{"formula": "trigonal sulfur (S)", "sg": "#152", "xc": "r²SCAN", "remark": "doubtful: it relaxed to a cell whose proportions differ from the given one's by over 8%", "c33 [GPa]": 118.7, "c44 [GPa]": 4.20, "Voigt-Reuss-Hill Poisson ratio ν_VRH": 0.269, "longitudinal wave speed cL in a polycrystal [km/s]": 3.221, "polycrystalline transverse sound velocity [km/s]": 1.811, "ΘD (elastic) [K]": 198.7, "lab value": "S (amorphous, glassy): Poisson's ratio 0.379 (273 K); S (α, orthorhombic, Fddd): Debye temperature 527 K (298 K)"}
{"formula": "tetragonal Li2TaPO6", "sg": "#83", "xc": "GGA-PBE", "c33 [GPa]": 422.4, "c44 [GPa]": 106.2}
{"formula": "wurtzite aluminum antimonide", "xc": "LDA", "c33 [GPa]": 117.4, "c44 [GPa]": 24.10}
{"formula": "trigonal ordered ZnS0.5Te0.5", "sg": "#156", "xc": "GGA-PBEsol", "c33 [GPa]": 122.1, "c44 [GPa]": 21.70, "Voigt-Reuss-Hill Poisson ratio ν_VRH": 0.305, "longitudinal wave speed cL in a polycrystal [km/s]": 4.316, "polycrystalline transverse sound velocity [km/s]": 2.287, "ΘD (elastic) [K]": 265.9}
{"formula": "hexagonal AlBNAs", "sg": "#187", "xc": "PBE+D3(BJ)", "c33 [GPa]": 37.13, "c44 [GPa]": 8.59, "Voigt-Reuss-Hill Poisson ratio ν_VRH": 0.260}
{"formula": "tetragonal K2TaSbO6", "sg": "#123", "xc": "GGA-PBE", "c33 [GPa]": 362.3, "c44 [GPa]": 98.72, "Voigt-Reuss-Hill Poisson ratio ν_VRH": 0.211, "longitudinal wave speed cL in a polycrystal [km/s]": 7.244, "polycrystalline transverse sound velocity [km/s]": 4.384, "ΘD (elastic) [K]": 613.5}
{"formula": "tetragonal gold(I) iodide (AuI)", "sg": "#138", "xc": "LDA", "c33 [GPa]": 35.40, "c44 [GPa]": 8.50, "Voigt-Reuss-Hill Poisson ratio ν_VRH": 0.320}
{"formula": "A-lanthanum oxide", "xc": "GGA-PBE", "c33 [GPa]": 129.3, "c44 [GPa]": 56.19, "Voigt-Reuss-Hill Poisson ratio ν_VRH": 0.354, "longitudinal wave speed cL in a polycrystal [km/s]": 5.005, "polycrystalline transverse sound velocity [km/s]": 2.380, "ΘD (elastic) [K]": 312.0, "lab value": "Debye temperature 433 K"}
{"formula": "tetragonal YCd4PO4", "sg": "#123", "xc": "r²SCAN", "c33 [GPa]": 153.2, "c44 [GPa]": 32.60}
{"formula": "trigonal SnTiSe4", "sg": "#164", "xc": "PBE+D3(BJ)", "c33 [GPa]": 40.27, "c44 [GPa]": 10.83, "Voigt-Reuss-Hill Poisson ratio ν_VRH": 0.260}
{"formula": "trigonal GaAl2Sb3", "sg": "#156", "xc": "PBE+D3(BJ)", "c33 [GPa]": 105.6, "c44 [GPa]": 27.34}
{"formula": "Mo3ReS8", "sg": "P-6m2", "xc": "GFN1-xTB (tight binding)", "remark": "doubtful: it relaxed to a cell whose proportions differ from the given one's by over 8%", "c33 [GPa]": 78.80, "c44 [GPa]": 5.08}
{"formula": "tetragonal ordered Ga0.5Al0.5Sb", "sg": "#115", "xc": "GGA-PBEsol", "c33 [GPa]": 81.83, "c44 [GPa]": 38.11, "Voigt-Reuss-Hill Poisson ratio ν_VRH": 0.264, "empirical-model Hv [GPa]": 4.556, "longitudinal wave speed cL in a polycrystal [km/s]": 4.381, "polycrystalline transverse sound velocity [km/s]": 2.482, "lab value": "Ga0.5Al0.5Sb (alloy, F-43m): Knoop hardness 335 kgf/mm², or 3.29 GPa (polycrystal)"}
{"formula": "rhombohedral BiSbSTe2", "sg": "#160", "xc": "PBE+D3(BJ)", "c33 [GPa]": 45.00, "c44 [GPa]": 28.03, "Voigt-Reuss-Hill Poisson ratio ν_VRH": 0.243}
{"formula": "tetragonal GaSc2N3", "sg": "#139", "xc": "r²SCAN", "c33 [GPa]": 369.0, "c44 [GPa]": 164.6, "Voigt-Reuss-Hill Poisson ratio ν_VRH": 0.218, "longitudinal wave speed cL in a polycrystal [km/s]": 8.910, "polycrystalline transverse sound velocity [km/s]": 5.349, "ΘD (elastic) [K]": 794.5}
{"formula": "LiNbO3-type magnesium titanate", "xc": "GGA-PBE", "c33 [GPa]": 249.2, "c44 [GPa]": 63.49, "Voigt-Reuss-Hill Poisson ratio ν_VRH": 0.288, "longitudinal wave speed cL in a polycrystal [km/s]": 8.242, "polycrystalline transverse sound velocity [km/s]": 4.496, "ΘD (elastic) [K]": 682.1, "lab value": "MgTiO3 (R-3): Debye temperature 687 K (from elastic constants, from the density and sound velocities measured by Liebermann); MgTiO3 (ilmenite structure, R-3): longitudinal speed of sound 8.38 km/s (polycrystal), transverse speed of sound 4.49 km/s (polycrystal)"}
{"formula": "trigonal ordered Si0.5Ge0.5", "sg": "#156", "xc": "GFN1-xTB (tight binding)", "c33 [GPa]": 151.0, "c44 [GPa]": 29.41}
{"formula": "Ba3SeTe2", "sg": "P-6m2", "case": "on the lattice of Pb3SeTe2", "xc": "GGA-PBEsol", "c33 [GPa]": 112.1, "c44 [GPa]": 56.39}
{"formula": "tetragonal ordered Sn0.125Si0.875", "sg": "#115", "xc": "GGA-PBEsol", "c33 [GPa]": 138.2, "c44 [GPa]": 63.12, "Voigt-Reuss-Hill Poisson ratio ν_VRH": 0.241, "empirical-model Hv [GPa]": 7.963, "longitudinal wave speed cL in a polycrystal [km/s]": 7.152, "polycrystalline transverse sound velocity [km/s]": 4.176}
{"formula": "Cd2SSe", "sg": "P3m1", "xc": "GGA-PBE", "c33 [GPa]": 79.30, "c44 [GPa]": 13.51, "Voigt-Reuss-Hill Poisson ratio ν_VRH": 0.351, "longitudinal wave speed cL in a polycrystal [km/s]": 3.737, "polycrystalline transverse sound velocity [km/s]": 1.790, "ΘD (elastic) [K]": 196.5}
{"formula": "trigonal ordered In0.5Al0.5N", "sg": "#156", "xc": "GGA-PBEsol", "c33 [GPa]": 331.5, "c44 [GPa]": 62.00}
{"formula": "trigonal Ni2NBr", "sg": "#156", "xc": "LDA", "c33 [GPa]": 177.6, "c44 [GPa]": 19.81, "Voigt-Reuss-Hill Poisson ratio ν_VRH": 0.405, "longitudinal wave speed cL in a polycrystal [km/s]": 4.925, "polycrystalline transverse sound velocity [km/s]": 1.970, "ΘD (elastic) [K]": 280.2}
{"formula": "hexagonal ordered W0.25Mo0.75Te2", "sg": "#187", "xc": "optB88-vdW", "c33 [GPa]": 40.27, "c44 [GPa]": 13.03}
{"formula": "Rb3Cl2Br", "sg": "P-6m2", "xc": "PBE+D3(BJ)", "c33 [GPa]": 34.33, "c44 [GPa]": 9.78}
{"formula": "WMoN2", "sg": "P63/mmc", "xc": "LDA", "c33 [GPa]": 862.4, "c44 [GPa]": 239.0}
{"formula": "Bi2O2Te", "sg": "I4/mmm", "xc": "GGA-PBE", "c33 [GPa]": 93.35, "c44 [GPa]": 25.57}
{"formula": "6H-ZnS", "sg": "P63mc", "xc": "r²SCAN", "c33 [GPa]": 147.5, "c44 [GPa]": 30.60, "Voigt-Reuss-Hill Poisson ratio ν_VRH": 0.303, "longitudinal wave speed cL in a polycrystal [km/s]": 5.521, "polycrystalline transverse sound velocity [km/s]": 2.936, "ΘD (elastic) [K]": 362.4, "lab value": "ZnS (cubic, F-43m): Debye temperature 315 K (300 K); ZnS (sphalerite, F-43m): Poisson's ratio 0.29 (CVD material), longitudinal speed of sound 5.38 km/s (isotropic polycrystal average), transverse speed of sound 2.56 km/s"}
{"formula": "wurtzite aluminum phosphide", "xc": "LDA", "c33 [GPa]": 178.5, "c44 [GPa]": 36.90, "Voigt-Reuss-Hill Poisson ratio ν_VRH": 0.284, "empirical-model Hv [GPa]": 6.869, "longitudinal wave speed cL in a polycrystal [km/s]": 7.938, "polycrystalline transverse sound velocity [km/s]": 4.358, "lab value": "AlP (zincblende, F-43m): Knoop hardness 500 kgf/mm²"}
{"formula": "rhombohedral lanthanum(III) selenide (La2Se3)", "sg": "#166", "xc": "LDA", "c33 [GPa]": 30.08, "c44 [GPa]": 3.11, "Voigt-Reuss-Hill Poisson ratio ν_VRH": 0.340}
{"formula": "trigonal Al3As2Sb", "sg": "#156", "case": "same cell size and shape as Ga3As2Sb", "xc": "GGA-PBEsol", "c33 [GPa]": 131.4, "c44 [GPa]": 30.60, "Voigt-Reuss-Hill Poisson ratio ν_VRH": 0.281, "longitudinal wave speed cL in a polycrystal [km/s]": 5.383, "polycrystalline transverse sound velocity [km/s]": 2.972, "ΘD (elastic) [K]": 338.9}
{"formula": "tetragonal ordered Sn0.1Si0.4Ge0.5", "sg": "#119", "xc": "GGA-PBE", "c33 [GPa]": 116.7, "c44 [GPa]": 57.93, "Voigt-Reuss-Hill Poisson ratio ν_VRH": 0.206, "empirical-model Hv [GPa]": 7.348, "longitudinal wave speed cL in a polycrystal [km/s]": 5.583, "polycrystalline transverse sound velocity [km/s]": 3.395}
{"formula": "TiO2", "sg": "P6222", "xc": "GGA-PBEsol", "c33 [GPa]": 107.4, "c44 [GPa]": 8.16, "Voigt-Reuss-Hill Poisson ratio ν_VRH": 0.421, "longitudinal wave speed cL in a polycrystal [km/s]": 6.573, "polycrystalline transverse sound velocity [km/s]": 2.423, "ΘD (elastic) [K]": 303.6, "lab value": "TiO2 (phase not stated): Poisson's ratio 0.28 (polycrystal, 298 K), Debye temperature 760 K (limit as T approaches 0 K); TiO2 (rutile, P42/mnm): longitudinal speed of sound 9.253 km/s (single crystal, 298 K, Hill average from single-crystal constants, ultrasonic pulse), transverse speed of sound 5400 m/s (average value)"}